Experiment gives Zn2SnO4 (Fd-3m) an electronic permittivity of 4.13 (film, optical reflectance). When Zn2SnO4 [R-3] is calculated with r²SCAN with independent particles and HSE06's gap, the Abbe number (ν$_d$) is 21.2, the spread of the absorption onset energy E$_{onset}$ between polarisations is 0.12 eV, the ion-clamped dielectric constant within the independent-particle approximation (IPA) is 3.57, the photovoltaic efficiency limit for an absorber thickness of 500 nm is 3.2 % and the optical absorption coefficient α at 589 nm is 0.00 per μm.
We ran DFT-r2SCAN on ScMgNb [P4/nmm] and found that its mass density is 4.14 g/cm³, its energy relative to the most stable decomposition products is 26 meV atom⁻¹, its cohesive energy (E$_{coh}$) is 4.06 eV atom⁻¹ and its electronic DOS g(E$_F$) is 0.70 per eV per atom.